CdAg4Sc5 in P4/mmm | DFT-PBEsol | density of states within about 0.2 eV of the Fermi level: 0.900 states/eV per atom
α-Mn2O3 in Ia-3 | OFR2 | volume: 10 Å³/atom [expt.: volume 10.48 Å³/atom (diffraction)]